Computed values

LaAt₃ (Cmcm) / rVV10 / volume per atom: 43 Å3/atom
ordered Ga₀.₇₅Al₀.₂₅N (R3m) / r²SCAN / volume per atom: 11 Å3/atom
Ru₂PtGa₄ (I4/mmm) / BEEF-vdW / volume per atom: 16 Å3/atom
SrNiSn3 (Fmm2) / MACE-MPA-0 (machine-learned potential) / volume per atom: 25 Å3/atom; vs experimental value: SrNiSn3 (I4mm): volume 24.44 Å³/atom (diffraction)